orthorhombic neodymium chromite was studied in r2SCAN+U+rVV10, where its volume per atom equals 11.4 A^3/atom. In experiments on NdCrO3 (Pnma), the volume is 11.33 Å³/atom (diffraction).

CaYBiSe$_4$ (P2/m, No. 10) was studied in r2SCAN+rVV10, where its volume per atom equals 28.4 A^3/atom.

Within r²SCAN, K$_2$Pt$_3$O$_8$ (C2/m, No. 12) is found to have a volume per atom of 15.2 A^3/atom.

Within optB86b-vdW, Ta3Te2 (I4/mmm) is found to have a volume per atom of 22.3 A^3/atom.